DFT results

Task: estimate the r2SCAN result for cubic cesium niobate.
Answer: unit cell dimension a 4.123 Å, mass density 6.488 g/cm^3 and ⟨d$_{NN}$⟩ 2.232 Å

Q: What does PBEsol give for YCu [Pm$\bar{3}$m] (at 1 GPa)?
A: The unit cell dimension a is 3.411 Å, the mass density is 6.381 g/cm^3, the ⟨d$_{NN}$⟩ is 2.954 Å, the d$_{min}$(Cu–first shell) is 2.954 Å, the d$_{max}$ from Cu to its first coordination shell is 2.954 Å and the relative change in volume ΔV/V$_0$ is -1.235 %.
Experiment gives YCu (Pm-3m) at ambient pressure a = 3.477 Å (300 K).

Q: What does PBEsol give for ordered In$_{0.5}$Ga$_{0.5}$N [Pmc2$_1$] (-0.75% uniaxial strain along [010])?
A: The unit cell dimension a is 3.348 Å, the lattice constant b is 5.800 Å, the lattice parameter c is 5.460 Å, the mass density is 6.659 g/cm^3, the ⟨d$_{NN}$⟩ is 1.996 Å and the d$_{min}$(N–first shell) is 1.937 Å.

Q: What does PBE give for ordered Hf$_{0.5}$Zr$_{0.5}$N [C2/m]?
A: The unit cell dimension a is 10.71 Å, the lattice constant b is 3.228 Å, the lattice parameter c is 11.19 Å, the mass density is 10.39 g/cm^3, the ⟨d$_{NN}$⟩ is 2.262 Å and the β angle of the conventional unit cell is 100.1 °.